Compound, Space group, Method, Remark, Result, experimental value
BaPd2Ge3, Cmcm, r²SCAN, -, states at the Fermi level 0.55 per eV per atom, -
MgMn2WO6, P21/c, r2SCAN+U, -, quadrupole coupling size (Mn) 29.9 MHz; highest NQR line (Mn) 8.82 MHz; field gradient Vzz (W) 9.26 ×10²¹ V/m²; field gradient's asymmetry (W) 0.48, -
Cu2Au5Zn5, C2/m, r²SCAN, -, "electrons per atom (filled shells, Cu 3d) 9.8; band centre from the Fermi level (filled shells, Cu 3d) -2.91 eV; electrons per atom (filled shells, Au 5d) 9.8; band centre from the Fermi level (filled shells, Au 5d) -5.14 eV; electrons per atom (filled shells, Zn 3d) 10; band centre from the Fermi level (filled shells, Zn 3d) -7.84 eV", -
TlSnBrF2, P2_1/m, r2SCAN+rVV10, -, energy of formation -1.8 eV/atom, -
rhombohedral EuMo6S8, -, r²SCAN, -, states at the Fermi level 0.72 per eV per atom, -
PdAgZn4, F-43m, r²SCAN, -, permittivity at 633 nm (ε1) -1.7; permittivity at 633 nm (ε2) 19, -
Sc3NiCu2Al3, P-62m, r²SCAN, "metallic, and in good metals electrons carry most of the heat", bulk over shear modulus 2.31; longitudinal sound speed 6.12 km/s; transverse sound speed 3.21 km/s; mean sound speed 3.59 km/s; Debye temperature 422 K; minimum lattice thermal conductivity 1.1 W/(m K), -
Zr2NiSi, P2_1/m, r²SCAN, -, elastic constant (C44) 94.8 GPa; elastic constant (C55) 67.4 GPa; elastic constant (C66) 88.5 GPa; elastic constant (C15) -6.1 GPa; elastic constant (C25) -10.4 GPa; elastic constant (C35) 14.9 GPa, -
CsPaPuO6, Imma, HSE06, -, calculated band gap 2.3 eV, -
HfZr2P, Cmcm, r²SCAN, -, nearest neighbours (Zr–P) 2.69 Å; nearest neighbours (Hf–P) 2.76 Å, -
CaPdPt3B, P6/mmm, r²SCAN, -, mean Bader charge (Ca) 1.48 e; mean Bader charge (Pd) -0.26 e; mean Bader charge (Pt) -0.54 e; mean Bader charge (B) 0.38 e, -
La6SbTe3S2, C2/m, r2SCAN+rVV10, -, states at Fermi level with spin-orbit coupling 0.48 per eV per atom, -
Ca2ZrVO6, C2/m, r2SCAN+U shifted to the HSE06 gap, -, calculated onset above band gap 0.39 eV; onset of direct absorption at 10 per μm 4.45 eV; direct absorption at 589 nm 0.00 per μm; efficiency of an ideal solar cell 0.5 μm thick by direct absorption 4.0 %, -
AgTi4S8, C2/m, r²SCAN, -, bulk modulus 46 GPa, -
Sc4Mn2In3C3, C2/c, r²SCAN, -, net moment 0.0 μB/atom, -
AgCuO2, P2/m, r2SCAN+U, -, resistivity times mean free path along worst axis 107 ×10⁻¹⁶ Ω m², -
TaVAl, Amm2, r²SCAN, -, elastic constant (C44) 109 GPa; elastic constant (C55) 74.1 GPa; elastic constant (C66) 89.5 GPa, -
Sc12Ni6Au, Im-3, r²SCAN, -, states at the Fermi level per eV per atom of its element (Sc 3d) 0.99; states at the Fermi level per eV per atom of its element (Ni 3d) 0.32; states at the Fermi level per eV per atom of its element (Au 5d) 0.028, -
YNi, Cmcm, r²SCAN, -, unscreened plasma energy of free electrons 4.29 eV; least unscreened plasma energy over polarisations 3.25 eV; lowest plasmon 13.23 eV; plasmonic quality −ε1/ε2 at 633 nm 0.31; sunlight absorbed by an opaque piece 39 %; daylight through a 10 nm film 24 %, -
Zr3IrPd2, Cmmm, r²SCAN, -, unscreened plasma energy of free electrons 4.52 eV; least unscreened plasma energy over polarisations 3.31 eV; lowest plasmon 12.33 eV; plasmonic quality −ε1/ε2 at 633 nm 0.52; sunlight absorbed by an opaque piece 37 %; daylight through a 10 nm film 36 %, -
Ra2FeWO6, I4/mmm, HSE06, -, sizes of the largest moments within atomic spheres (Fe) 3.47 μB, -
PbLa2S4, I-42d, r²SCAN, -, energy of formation -2.0 eV/atom, -
C2H4CdN8O2, P-1, r2SCAN+rVV10, -, volume 10 Å³/atom, "volume 10.34 Å³/atom (153 K, diffraction)"
NaSbSeS, R3m, r²SCAN, -, electron density of states mass 0.34 m_e; effective density of conduction states at 300 K 4.9e+18 per cm³; distance to the next conduction band 1.13 eV; hole mass 0.90 m_e; hole density of states mass 5.7 m_e; effective density of valence states at 300 K 3.4e+20 per cm³, -
ZrTiPdAu, P4mm, r²SCAN, -, mean Bader basin volume (Zr) 16.1 Å³; mean Bader basin volume (Ti) 13.1 Å³; mean Bader basin volume (Pd) 19.6 Å³; mean Bader basin volume (Au) 22.0 Å³, -
Cu2PdSe4, Imma, r²SCAN, -, nearest neighbours (Cu–Se) 2.37 Å; nearest neighbours (Pd–Se) 2.52 Å, -
Sc3Ni2Si2, Pbcm, r²SCAN, -, resistivity times mean free path along worst axis 26.2 ×10⁻¹⁶ Ω m², -
Ce2TaS6, P2_1/c, HSE06, -, sizes of the largest moments within atomic spheres (Ce) 0.83 μB; sizes of the largest moments within atomic spheres (S) 0.14 μB, -
HgIn2Te2Se2, P1, r2SCAN+rVV10, -, nearest neighbours (In–Se) 2.60 Å; nearest neighbours (Hg–Se) 2.69 Å; nearest neighbours (In–Te) 2.79 Å, -
Mg2AgIn, P4/mmm, r²SCAN, -, unscreened plasma energy of free electrons 8.00 eV; least unscreened plasma energy over polarisations 7.59 eV; lowest plasmon 10.78 eV; plasmonic quality −ε1/ε2 at 633 nm 1.2; sunlight absorbed by an opaque piece 18 %; daylight through a 10 nm film 18 %, -
Sc4As3S, Cmmm, r²SCAN, -, mean Bader basin volume (Sc) 11.0 Å³; mean Bader basin volume (As) 29.4 Å³; mean Bader basin volume (S) 26.5 Å³, -
CeSi5, Immm, r²SCAN, -, shear modulus 62.0 GPa; Young's modulus 151 GPa; Poisson ratio 0.22; density 4.44 g/cm³; hydrostatic bulk modulus 85.3 GPa; universal anisotropy index 0.17, -